{"compound": "cubic HfAuIn", "space_group": "F-43m, No. 216", "system": "+1% isotropic strain within the (001) plane", "method": "PET-OMat-S (machine-learned potential)", "volume [Å³/atom]": 22.7}
{"compound": "cubic YPdCd4", "space_group": "F-43m, No. 216", "method": "r²SCAN+SOC", "density of states within about 0.2 eV of the Fermi level [states/eV per atom]": 0.619}
{"compound": "SrAl4O7", "space_group": "C2/c", "method": "r²SCAN", "lowest optical phonon at the zone centre (negative if imaginary) [cm⁻¹]": 100.1, "mean electronic relative permittivity": 2.658, "long-wavelength refractive index (mean over directions)": 1.630, "experiment": "refractive index = 1.614 (at 589 nm, least principal value)"}
{"compound": "monoclinic ScHfTi2N4", "space_group": "P2/m, No. 10", "method": "HSE06", "density of states within about 0.2 eV of the Fermi level [states/eV per atom]": 0.303}
{"compound": "cubic AuAgSn", "space_group": "F-43m, No. 216", "method": "LDA", "energy of formation [eV/atom]": -0.09}
{"compound": "trigonal VHfWC3", "space_group": "P-3m1, No. 164", "method": "HSE06", "density of states within about 0.4 eV of the Fermi level [states/eV per atom]": 0.312}
{"compound": "monoclinic Cs2SiGeH6", "space_group": "Pm, No. 6", "method": "GGA-PBEsol", "transverse speed of sound in a polycrystal [km/s]": 1.330, "elastic Debye temperature [K]": 162.4}
{"compound": "rhombohedral Sn2O3", "space_group": "R-3, No. 148", "system": "+2.4% isotropic strain within the (0001) plane", "method": "ωB97X", "calculated smallest direct gap [eV]": 7.751}
{"compound": "GaN", "system": "+2.25% shear, axes [1-100] and [11-20]", "method": "LDA", "energy relative to the unstrained cell [meV/atom]": 1.938, "shear stress [GPa]": 2.474}
{"compound": "In3Ni2", "space_group": "Immm", "method": "GGA-PBEsol", "energy of formation [eV/atom]": 0.03, "experiment": "In3Ni2 (P-3m1): formation enthalpy = -103.6 kJ/mol, or -0.2147 eV/atom (298.15 K, experimental value quoted from Schmid)"}
{"compound": "Sc2AsTe", "space_group": "R3m", "method": "r²SCAN", "resistivity times mean free path, ρλ (in the basal plane) [10⁻¹⁶ Ω m²]": 16.16, "resistivity times mean free path, ρλ (along c) [10⁻¹⁶ Ω m²]": 71.16}
{"compound": "cubic antiperovskite K3OI", "method": "HISS+SOC", "volume [Å³/atom]": 29.6, "experiment": "volume = 29.49 Å³/atom (diffraction)"}
{"compound": "tetragonal Mg2PtCu", "space_group": "P4/mmm, No. 123", "method": "RPA@r²SCAN", "energy of formation [eV/atom]": -0.48}
{"compound": "orthorhombic CsRbLi2Hg2S4", "space_group": "Cmm2, No. 35", "method": "r²SCAN+D3(BJ)-ATM", "calculated band gap [eV]": 2.81}
{"compound": "YPdCdGe2", "space_group": "F222", "method": "r²SCAN", "volume [Å³/atom]": 19.4}
{"compound": "monoclinic FrRbSeS3", "space_group": "Cm, No. 8", "method": "HSE12s", "calculated band gap [eV]": 0.00}
{"compound": "TiNbMo3Al", "space_group": "Amm2", "method": "GGA-PBEsol", "volume [Å³/atom]": 15.5}
{"compound": "hexagonal Pt2B", "space_group": "P63/mmc, No. 194", "system": "+1.5% isotropic strain within the (0001) plane", "method": "r²SCAN+SOC", "volume [Å³/atom]": 13.0}
{"compound": "monoclinic In2GaAlP4", "space_group": "Cm, No. 8", "system": "-2.4% isotropic strain within the (100) plane", "method": "GGA-PBEsol", "energy relative to the unstrained cell [meV/atom]": 13.38, "mean in-plane stress, positive in tension [GPa]": -4.042}
{"compound": "Mg2PdZn", "space_group": "Immm", "method": "r²SCAN", "density of states within about 0.4 eV of the Fermi level [states/eV per atom]": 0.287}
{"compound": "2H-VSe2", "space_group": "P63/mmc, No. 194", "method": "MS0", "largest spin moment on one atom [μB]": 1.123}
{"compound": "trigonal Ba3OS2", "space_group": "P-3m1, No. 164", "method": "mBEEF", "hole mass (harmonic mean over directions) [m_e]": 0.780}
{"compound": "LaFe2C2", "space_group": "I4/mmm", "system": "+3% biaxial strain in the (001) plane", "method": "revTPSS", "density of states within about 0.2 eV of the Fermi level [states/eV per atom]": 0.577}
{"compound": "trigonal GaAlAsBi", "space_group": "P3m1, No. 156", "method": "r²SCAN", "volume [Å³/atom]": 27.1}